Within PBE0@PBE, the orthorhombic InGaAlAs3(010) surface (#44) (8.3 Å thick layer) is found to have a calculated band gap of 2.39 eV.

Within hybrid DFT (HSE06), monoclinic LuScSi2O7 (#5) is found to have a calculated band gap of 6.75 eV.

Within DFT (r2SCAN), monoclinic Cd3STe2 (#8) is found to have a calculated band gap of 0.71 eV.

The (001) surface of alpha-cristobalite GeO2 (P41212) (11.0 Å film) was studied in HSE06@PBE, where its calculated band gap equals 3.66 eV. Experimentally, bulk GeO2 (rutile, P42/mnm) has a band gap of 4.68 eV (10 K, optical absorption).